r2SCANh predicts that Ba3Gd2P4S16 in Pbcn has a lattice parameter a of 19.301 Å, a b of 10.345 Å and a c lattice constant of 12.835 Å. Experiment gives it a = 19.127, b = 10.28, c = 12.648 Å (293 K, diffraction, on the paper's own axes). PBEsol, at 300 K with vibrations, on the crystal relaxed again in that predicts that LiH in Fm-3m, No. 225 has a mean atomic volume of 8.5 Å^3/atom. Measurements on it find a volume of 8.16 Å³/atom (diffraction). rVV10 predicts that orthorhombic GeS2 has a lattice parameter a of 11.971 Å, a b of 22.841 Å and a c lattice constant of 6.819 Å. As measured, it has a = 11.66, b = 22.34, c = 6.86 Å (diffraction, on the paper's own axes). r2SCAN+D3 predicts that RbCuZrSe3 in Cmcm, No. 63 has a lattice parameter a of 3.886 Å, a b of 15.052 Å and a c lattice constant of 10.175 Å. Experimentally, RbCuZrSe3 (Cmcm) has a = 3.895 Å (single crystal, 293 K, single-crystal X-ray diffraction, on the paper's own axes). r2SCAN0 gives beta-FeB in Pnma a rigidity modulus μ of the isotropic aggregate of 142 GPa, a tensile modulus (isotropic) of 335 GPa, a ν (polycrystalline) of 0.179, an elastic constant C11 of 330 GPa, an elastic constant C12 of 67.2 GPa and an elastic constant C13 of 91.5 GPa. In the lab, it shows a Young's modulus of 343 GPa (298 K) and a Poisson's ratio of 0.15. r2SCANh predicts that HfNiSn half-Heusler has a lattice parameter a of 6.064 Å. In experiments on HfNiSn (F-43m), a = 6.076 Å (laboratory powder XRD). rVV10 gives K3B6O10Cl in R3m, No. 160 a mean atomic volume of 13.1 Å^3/atom. When it is measured, the volume is 12.91 Å³/atom (293 K, diffraction). DFT-r2SCAN predicts that Ba2CuTeO6 in C2/m (remark: without LO-TO splitting) has a highest phonon wavenumber at q = 0 (without LO–TO splitting) of 696 1/cm. DFT-r2SCAN gives AlB2-type CrB2 in P6/mmm a rigidity modulus μ of the isotropic aggregate of 197 GPa, a tensile modulus (isotropic) of 458 GPa, a ν (polycrystalline) of 0.162, an elastic constant C11 of 616 GPa, an elastic constant C12 of 89.5 GPa and an elastic constant C13 of 66.7 GPa. Measurements on CrB2 (P6/mmm) find a shear modulus of 175 GPa (single crystal, 300 K, rectangular parallelepiped resonance), a Young's modulus of 540 GPa, a Poisson's ratio of 0.206 (single crystal, 300 K, rectangular parallelepiped resonance), a C11 of 583.7 GPa (single crystal, 300 K, rectangular parallelepiped resonance), a C12 of 117.3 GPa (single crystal, 300 K, rectangular parallelepiped resonance) and a C13 of 119.7 GPa (single crystal, 300 K, rectangular parallelepiped resonance). RPBE predicts that pyrite-type NiSe2 in Pa-3 has a Ni spin moment of 0.37 Bohr magnetons. DFT-r2SCAN predicts that B-type Sm2O3 has a mean atomic volume of 15.0 Å^3/atom. Measurements on it find a volume of 14.97 Å³/atom (diffraction). B3LYP predicts that α-quartz GeO2 in P3_121, No. 152 has a mean atomic volume of 14.6 Å^3/atom. Measurements on it find a volume of 13.54 Å³/atom (298 K, diffraction). AM05 predicts that demicheleite-(I) (BiSI) (remark: it relaxed far from the starting structure) has a lattice parameter a of 8.640 Å, a b of 4.128 Å and a c lattice constant of 11.202 Å. Measurements on BiSI (Pnma) find a = 8.46, b = 4.14, c = 10.15 Å (diffraction, on the paper's own axes). LC-ωPBE gives Ba2B6O9(OH)4 in P2_1, No. 4 (r2SCAN-optimized structure) a calculated smallest direct gap of 12.92 eV. DFT-PBEsol gives kyawthuite (BiSbO4) a NAC-corrected ω_max at Γ of 733 1/cm. DFT (LDA) gives 6H-Ba3ZnSb2O9 a calculated band gap of 2.57 eV. MS2 gives Sr2SnS3F2 in Pnma, No. 62 an E_form of -2.25 eV atom⁻¹. DFT-PBEsol gives alpha-CsCl a calculated band gap of 5.23 eV. Experimentally, CsCl (Pm-3m) has a band gap of 8.3 eV. r2SCAN0 predicts that YNiC2 in Amm2, No. 38 has an E_form of -0.41 eV atom⁻¹. optB86b-vdW gives γ-CuBr in F-43m (remark: without LO-TO splitting) a highest phonon wavenumber at q = 0 (without LO–TO splitting) of 132 1/cm. Experiment gives CuBr (F-43m) a highest zone-centre phonon of 138 cm⁻¹ (single crystal, 80 K, Raman). rev-vdW-DF2 predicts that K2Hg(CN)4 in Fd-3m has an elastic constant C33 of 21.9 GPa, an elastic constant C44 of 1.7 GPa and an elastic constant C66 of 1.7 GPa. HSEsol gives orthorhombic V2O5 in Pmmn, No. 59 a calculated smallest direct gap of 3.92 eV. Experiment gives it a smallest direct gap of 2.3 eV (powder, diffuse reflectance). AM05 gives demicheleite-(Cl) (BiSCl) (remark: it relaxed far from the starting structure) a mean atomic volume of 29.0 Å^3/atom. In experiments on BiSCl (Pnma), the volume is 25.79 Å³/atom (diffraction). DFT-r2SCAN gives scheelite-type BaMoO4 in I41/a (remark: the highest of several in any direction) a wavenumber of the LO mode at the zone centre of 912 1/cm.